RPBE predicts that skutterudite Ru4LaP12 has a bulk modulus B of 155 GPa. In the lab, Ru4LaP12 (Im-3) shows a bulk modulus of 170 GPa (synchrotron powder XRD in diamond anvil cell to 10 GPa).